Simulation summary

[r2SCAN] tetragonal Cs10 Ge4 Pt3 in I-42m, tetragonal: volume = 41.6 Å³/atom
[r2SCAN+rVV10] triclinic C3 Sr1 in P-1, triclinic: volume = 14.4 Å³/atom
[r2SCAN] SrAl2SiO3N2 in P212121: volume = 12.5 Å³/atom
[r2SCAN+rVV10] orthorhombic Cr1 Ir2 O6 in Pnnm, orthorhombic: volume = 10.2 Å³/atom
[r2SCAN] orthorhombic B1 Mo3 in Cmcm, orthorhombic: volume = 13.0 Å³/atom
[r2SCAN+rVV10] monoclinic Al3 C1 O2 in P2_1/c, monoclinic: volume = 12.6 Å³/atom
[r2SCAN] monoclinic C1 Hf2 Ta1 in P2_1/m, monoclinic: volume = 16.5 Å³/atom
[r2SCAN] monoclinic Si1 V1 in P2_1/m, monoclinic: volume = 13.4 Å³/atom
[r2SCAN] TiTaMoAu in P4/nmm: volume = 16.7 Å³/atom
[r2SCAN] trigonal Ca1 Cu1 Mn1 Se4 Zn1 in P3m1, trigonal: volume = 23.4 Å³/atom
[r2SCAN+rVV10] rhombohedral As1 Cu3 P1 in R-3m, rhombohedral: volume = 15.1 Å³/atom
[r2SCAN] La2NbO4 in Cm: volume = 15.5 Å³/atom
[r2SCAN] orthorhombic Ag1 N1 O4 Rb2 in Pca2_1, orthorhombic: volume = 18.7 Å³/atom
[r2SCAN] tetragonal Nd2 O6 Ti1 V1 in I4/m, tetragonal: volume = 11.8 Å³/atom
[r2SCAN] monoclinic Al2 B1 in P2/m, monoclinic: volume = 12.8 Å³/atom
[r2SCAN] tetragonal Li2 Mn1 N2 in P4_2/nmc, tetragonal: volume = 9.5 Å³/atom
[r2SCAN] orthorhombic B4 Co1 Ti1 in Cmmm, orthorhombic: volume = 8.0 Å³/atom
[r2SCAN] tetragonal Be4 Li2 P2 Si1 in I4/mmm, tetragonal: volume = 12.8 Å³/atom
[r2SCAN] monoclinic nickel(II) selenide in P2_1/c, monoclinic: volume = 16.8 Å³/atom [experimental value: NiSe (P63/mmc): volume = 15.55 Å³/atom (diffraction)]
[r2SCAN] NiCu in P-6m2: volume = 10.9 Å³/atom
[r2SCAN] tetragonal Ba1 Mo1 O6 Sn1 in P4_2/mmc, tetragonal: volume = 14.1 Å³/atom
[PBEsol] Fe3Zn in P63/mmc: volume = 11.2 Å³/atom
[r2SCAN] monoclinic Al1 Ga1 O5 Pt1 in C2/m, monoclinic: volume = 11.6 Å³/atom
[r2SCAN] orthorhombic Li2 Nb3 O3 in Pmma, orthorhombic: volume = 11.1 Å³/atom
[r2SCAN] triclinic In5 Sr1 V3 in P-1, triclinic: volume = 24.0 Å³/atom
[revTPSS] full-Heusler Co2FeGe: volume = 11.3 Å³/atom
[r2SCAN] Cs2NbCrAs4 in Fddd, no spin: volume = 35.5 Å³/atom
[r2SCAN] orthorhombic In3 Pt1 in Immm, orthorhombic: volume = 23.6 Å³/atom
[r2SCAN] GeNbO4 in P21/c: volume = 13.0 Å³/atom
[r2SCAN+rVV10] monoclinic ordered In0.5Ga0.5Se in Pm, monoclinic: volume = 26.9 Å³/atom
[r2SCAN+rVV10] BiSbSe4 in C2/m: volume = 29.7 Å³/atom
[r2SCAN+U] VO in Cmcm: volume = 10.0 Å³/atom [experimental value: VO (Fm-3m): volume = 8.74 Å³/atom (diffraction)]